DFT results

RbLiBr2 (R-3m) | LDA | volume: 27 Å³ per atom [observed: RbLiBr2 (Cmcm): volume 31.56 Å³/atom (diffraction)]